Mn2NiPd3 (No. 12); MACE-MPA-0 (machine-learned potential); formation energy: -0.19 eV/atom
Ag3Co4In3Sn2 (No. 160); PET-OMat-S (machine-learned potential) (remark: not the ground state); lowest optical phonon at the zone centre (negative if imaginary): 38.84 cm⁻¹
PdZr (No. 129); PET-MAD-S 1.6 (machine-learned potential); formation energy: -0.59 eV/atom [measured: PdZr (Cm): formation enthalpy = -122.6 kJ/mol (high-temperature mixing calorimetry at 1400 K)]
ordered Sn0.625Si0.375 (No. 115), shear strain of +3.38% between the [110] and [001] directions; DFT-LDA; theoretical band gap: 0.00 eV
F6RhSb (No. 148); DFT (r2SCAN) (remark: doubtful: it relaxed to a cell whose proportions differ from the given one's by over 8%); hole mass (harmonic mean over directions): 3.788 m_e
C2H8CdI2N4Se2 (No. 14); r2SCAN+D3(BJ); volume: 16.2 Å³/atom
Hf5In2Rh8Ti (No. 10), (100) biaxial strain, ε = -1.2%; PET-OMAD-S (machine-learned potential); energy relative to the unstrained cell: 3.754 meV/atom; mean in-plane stress, positive in tension: -3.038 GPa
Co4PtTi (No. 216); DFT-LDA (remark: without LO-TO splitting); highest zone-center phonon: 400 cm-1
HfO8Ta2Ti (No. 10); DFT (r2SCAN); reflectance at 589 nm: 4.045 %; refractive index at 589 nm: 1.480; extinction coefficient at 589 nm: 0.138; refractive index at 193 nm: 2.083; extinction coefficient at 193 nm: 1.223
La4SiO8 (C2/m); DFT (PBEsol); formation energy: -3.16 eV/atom
CoGePtU2 (No. 26); DFT (PBEsol); density of states within about 0.2 eV of the Fermi level: 1.560 states/eV per atom; spin polarisation near the Fermi level: 9.67 %; largest spin moment on one atom: 0.661 μB
CTi6 (No. 162); hybrid DFT (HSE06); bulk modulus: 143 GPa
FeGaMn2 (No. 123); SevenNet-l3i5 (machine-learned potential); formation energy: -0.05 eV/atom
BGaIn2NP3 (No. 1); GLLB-SC; theoretical band gap: 0.61 eV
N4V (No. 2); r2SCAN+D3(BJ) (remark: not the ground state); magnetic moment: 0.44 μB/atom
K5CuBi2 (R-3m); SCAN; theoretical smallest direct gap: 0.685 eV